Simulation summary

We ran PET-OMAD-S+D3(BJ) (machine-learned potential) on C16H10ZnN4O2 (P-1) (at 2 GPa) and found that its volume is 9 Å³ per atom.

We ran r2SCAN+rVV10 on Pb$_5$GeO$_8$ (P$\bar{1}$) ((001) in-plane biaxial strain of +2%) and found that its volume is 16 Å³ per atom.

When Mg$_2$PbCl$_6$ (P$\bar{3}$1m) ((0001) in-plane biaxial strain of +1.5%) is calculated with TM, the volume is 25 Å³ per atom.

We ran PBEsol+D3(BJ) on Ca2Al2Te5 (P-3m1) (+1.6% biaxial strain in the (0001) plane) and found that its volume is 31 Å³ per atom.

When In2PAs (Pm) (+0.5% biaxial strain in the (100) plane) is calculated with PET-OMAD-S (machine-learned potential), the volume is 27 Å³ per atom.

We ran HSE06+D3 on C$_5$H$_6$N$_2$O$_4$ (P$\bar{1}$) (1.5 GPa) and found that its volume is 9 Å³ per atom. Experiment gives C5H6N2O4 (P-1) at ambient pressure a volume of 9.88 Å³/atom (293 K, diffraction).

We ran SevenNet-l3i5 (machine-learned potential) on BaTaO$_3$ (Pm$\bar{3}$m) and found that its volume is 14 Å³ per atom.

We ran HSE06 hybrid DFT on Lu$_2$Cu$_2$SrPbS$_6$ (Amm2) and found that its volume is 21 Å³ per atom.

We ran PET-OMAD-S (machine-learned potential) on CsPdC$_2$N$_2$Br (I4/mmm) (4 GPa) and found that its volume is 21 Å³ per atom.

We ran optB88-vdW on ScCr$_2$Ge$_2$ (I4/mmm) ((001) in-plane biaxial strain of -1.5%) and found that its volume is 16 Å³ per atom.

We ran DFT (PBEsol) on CrFePt6 (P4/mmm) (-1.6% biaxial strain in the (110) plane) and found that its volume is 14 Å³ per atom.

When Cd4Zn2S3Te3 (Cm) is calculated with DFT (PBEsol), the volume is 27 Å³ per atom.

We ran PET-MAD-S 1.6+D3(BJ) (machine-learned potential) on C$_{22}$H$_4$F$_8$O$_2$ (P$\bar{1}$) (2 GPa) and found that its volume is 10 Å³ per atom. Experiment gives C22H4F8O2 (P-1) at ambient pressure a volume of 11.08 Å³/atom (296 K, diffraction).

We ran PET-OMat-S (machine-learned potential) on NiZnC$_4$N$_4$ (P4$_2$/mcm) and found that its volume is 18 Å³ per atom.

We ran r2SCAN+D3(BJ) on SbI$_3$Cl$_8$ (P$\bar{1}$) and found that its volume is 31 Å³ per atom. As measured, it has a volume of 31.29 Å³/atom (diffraction).

When SnTeS$_4$ (P$\bar{1}$) (ordered, space group P$\bar{1}$, 50% unlike pairs) is calculated with PET-OMat-S+D3(BJ) (machine-learned potential), the volume is 23 Å³ per atom.

When Co$_2$ZrSi$_2$ (I4/mmm) (-1% uniaxial deformation along [100]) is calculated with DFT (PBEsol), the volume is 13 Å³ per atom.

We ran HSE06 hybrid DFT on lithium orthotellurate (Li$_6$TeO$_6$) (R$\bar{3}$) and found that its volume is 10 Å³ per atom. As measured, it has a volume of 9.69 Å³/atom (diffraction).

When GaAlBAs$_3$ (Cm) is calculated with DFT (PBEsol), the volume is 19 Å³ per atom.

When Fe$_3$Al$_4$ (I4/mmm) is calculated with r2SCAN meta-GGA, the volume is 13 Å³ per atom.

We ran MS-PBEl on Ba$_2$SrGaO (P4/mmm) and found that its volume is 31 Å³ per atom.

When B1 niobium carbide is calculated with DFT (PBEsol), the volume is 11 Å³ per atom. Experiment gives NbC (Fm-3m) a volume of 11.16 Å³/atom (diffraction).

We ran optPBE-vdW on CsKMg$_2$BiSb (Aem2) and found that its volume is 36 Å³ per atom.

When Ta$_3$Pd$_2$ (I4/mmm) ((100) in-plane biaxial strain of +1.5%) is calculated with r2SCAN meta-GGA, the volume is 17 Å³ per atom.